Calculated properties

compound  space group  system  theory  remark  result  experiment
WTiSiGe₃  C2  -  r²SCAN  -  electron-phonon coupling constant λ 0.438; electrons' mean free path at 300 K 5.057 nm  -
VPt₂ intermetallic  Cmcm  -  GGA-PBEsol  -  electron-phonon coupling constant λ 0.419; electrons' mean free path at 300 K 3.658 nm  -
B2 RuAl  -  +1% equibiaxial strain in (110), other strain components zero  GGA-PBEsol  -  electron-phonon coupling constant λ 0.370; electrons' mean free path at 300 K 8.470 nm  -
FeSi-type AuBe  -  -  GGA-PBEsol  -  electron-phonon coupling constant λ 0.627; electrons' mean free path at 300 K 7.662 nm  electron–phonon coupling constant 0.54 (cubic FeSi-type B20, by McMillan's formula, specific heat and McMillan inversion)
Zr₃NbSi₄ (zirconium niobium silicide)  Pm  -  r²SCAN  -  electron-phonon coupling constant λ 0.371; electrons' mean free path at 300 K 6.576 nm  -
Ta2ZrSi6  C222  -  r²SCAN  -  electron-phonon coupling constant λ 0.254; electrons' mean free path at 300 K 17.01 nm  -
WC-type NbN  P6̄m2  (101̄0) plane strained biaxially by -1%  GGA-PBEsol  doubtful  electron-phonon coupling constant λ 0.105; electrons' mean free path at 300 K 20.70 nm  unstrained NbN (phase not stated): electron–phonon coupling constant 0.95 (femtosecond pump-probe reflectivity)
Ti₃HfC₃N  Amm2  in the unit cell of Ti₃NbC₃N  GGA-PBEsol  -  electron-phonon coupling constant λ 0.346; electrons' mean free path at 300 K 10.71 nm  -
CaYPt₂ intermetallic  Fm3̄m  -  GGA-PBEsol  -  electron-phonon coupling constant λ 0.222; electrons' mean free path at 300 K 16.48 nm  -
BaSrCuAg intermetallic  F4̄3m  in the unit cell of BaSrPdAg  GGA-PBEsol  -  electron-phonon coupling constant λ 0.474; electrons' mean free path at 300 K 5.135 nm  -
ordered W₀.₅Mo₀.₅Rh  Pmm2  -  r²SCAN  -  electron-phonon coupling constant λ 0.569; electrons' mean free path at 300 K 6.008 nm  -
YCoC₂ (yttrium cobalt carbide)  Amm2  -  GGA-PBEsol  -  electron-phonon coupling constant λ 0.252; electrons' mean free path at 300 K 5.596 nm  -
PtAu3  Pmm2  -  GGA-PBEsol  -  electron-phonon coupling constant λ 0.172; electrons' mean free path at 300 K 22.61 nm  -
Pt  Fm3̄m  -  r²SCAN  -  electron-phonon coupling constant λ 0.679; electrons' mean free path at 300 K 5.106 nm  electron–phonon coupling constant 0.6 (empirical, from tunnelling, Tc and specific heat)
HfNb₂WP₄ (hafnium niobium tungsten phosphide)  Pmm2  -  GGA-PBEsol  doubtful  electron-phonon coupling constant λ 0.245; electrons' mean free path at 300 K 7.359 nm  -
FeB-type TiSi  -  (001) plane strained biaxially by +0.5%  GGA-PBEsol  -  electron-phonon coupling constant λ 0.115; electrons' mean free path at 300 K 15.64 nm  -
MgSc₂In intermetallic  Fm3̄m  -  GGA-PBEsol  -  electron-phonon coupling constant λ 0.159; electrons' mean free path at 300 K 7.522 nm  -
Hf3ZrCN3  Immm  -  r²SCAN  -  electron-phonon coupling constant λ 0.543; electrons' mean free path at 300 K 7.681 nm  -
ordered W₀.₅Mo₀.₅Ru₂Rh  Amm2  in the unit cell of WMoRu₄Ag₂  GGA-PBEsol  -  electron-phonon coupling constant λ 0.378; electrons' mean free path at 300 K 7.431 nm  -
Zr2Ru3IrSi3  Amm2  -  GGA-PBEsol  -  electron-phonon coupling constant λ 0.430; electrons' mean free path at 300 K 3.415 nm  -
VWCN  Pm  on the lattice of TaWCN  GGA-PBEsol  doubtful  electron-phonon coupling constant λ 0.076; electrons' mean free path at 300 K 23.23 nm  -
WZrTi₂N₄ (tungsten zirconium titanium nitride)  Pmm2  -  r²SCAN  -  electron-phonon coupling constant λ 0.619; electrons' mean free path at 300 K 3.272 nm  -
Sr₂Pt₂Al intermetallic  Immm  in the unit cell of Sr₂Pt₂Sn  GGA-PBEsol  -  electron-phonon coupling constant λ 0.296; electrons' mean free path at 300 K 10.59 nm  -
V₄ZnAlC₂ (vanadium zinc aluminum carbide)  P6̄m2  in the unit cell of V₄AuAlC₂  r²SCAN  doubtful: the k-mesh, or the interpolation on it, may be too coarse  electron-phonon coupling constant λ 0.411  -
La₂CuAu intermetallic  Amm2  -  r²SCAN  doubtful  electron-phonon coupling constant λ 0.423  -
rutile RuO₂  -  applied [110]–[001] shear of +1.8%  GGA-PBEsol  -  electron-phonon coupling constant λ 0.891; electrons' mean free path at 300 K 4.351 nm  -
Sc₆Ga₂N (scandium gallium nitride)  Fm3̄m  -  r²SCAN  -  electron-phonon coupling constant λ 0.462; electrons' mean free path at 300 K 2.793 nm  -
Ca₂AgCd intermetallic  Fm3̄m  in the unit cell of Ca₂AgIn  GGA-PBEsol  -  electron-phonon coupling constant λ 0.352; electrons' mean free path at 300 K 8.603 nm  -
Nb₃In intermetallic  Cmmm  -  GGA-PBEsol  -  electron-phonon coupling constant λ 0.829; electrons' mean free path at 300 K 3.447 nm  -
CsCl-type RuSi  Pm3̄m  -  GGA-PBEsol  -  electron-phonon coupling constant λ 0.138; electrons' mean free path at 300 K 44.22 nm  -
Hf4BN  Cmmm  -  r²SCAN  -  electron-phonon coupling constant λ 0.452; electrons' mean free path at 300 K 4.123 nm  -
Sc2Ru3Sn  Cmmm  -  r²SCAN  -  electron-phonon coupling constant λ 0.245; electrons' mean free path at 300 K 11.63 nm  -